DFT results

PBE+D3(BJ) predicts that platinum ditelluride [P3̄m1] has a unit-cell edge length a of 4.051 angstrom, a c lattice constant of 5.086 angstrom, a ρ of 10.35 g cm⁻³ and an avg. NN distance rNN of 2.705 angstrom. When it is measured, a = 4.025, c = 5.224 Å (trigonal 1T (CdI2 type), single crystal, X-ray diffraction) and the density is 10.16 g/cm³ (moncheite).

PET-OMat-S (machine-learned potential) gives TiCoAl2 [R3m] a formation energy from the elements of -0.14 eV/atom.

rSCAN predicts that Si2 Ti1 Zr1 [Pm] (remark: doubtful: it includes the strain energy of another functional's geometry) has a formation energy from the elements of -0.87 eV/atom.

GGA-PBE gives Ge5 N8 Si1 [Pm] (-1% [001] uniaxial strain) an E(ε) − E(0) of 0.854 meV/atom and a uniaxial stress (tension positive) of -2.125 GPa.

HSE predicts that thorium(IV) selenide [Pnma] has a calculated VBM–CBM gap of 1.35 eV.

r²SCAN predicts that Cd2 Mg3 Se8 Zn3 [Cmm2] has a CBM effective mass of 0.16 m_e.

GGA-PBEsol predicts that Ge1 N4 Si2 [Pm] has an orientationally averaged effective hole mass (harmonic average) of 1.110 m_e.

WC predicts that orthorhombic caustic soda (-1% [100] uniaxial strain) has a CBM effective mass of 0.49 m_e.

PET-OMAD-S (machine-learned potential) predicts that Si4 Ta1 Ti1 [P2₁/m] (ε_biax = +0.5% in the (001) plane) has a cell volume per atom of 14.3 Å^3/atom.

PET-MAD-S 1.6+D3(BJ) (machine-learned potential) predicts that LuScInN3 [Imm2] has a bulk modulus B0 of 184 GPa.

GGA-PBEsol predicts that rhombohedral Ba₂BiSbO₆ (ε_biax = -1.6% in the (101̄0) plane) has an E(ε) − E(0) of 4.025 meV/atom and a mean biaxial stress (tension positive) of -2.948 GPa.

GGA-PBE predicts that Ce2 O6 Pb1 Sn1 [R3] has a cell volume per atom of 17.4 Å^3/atom.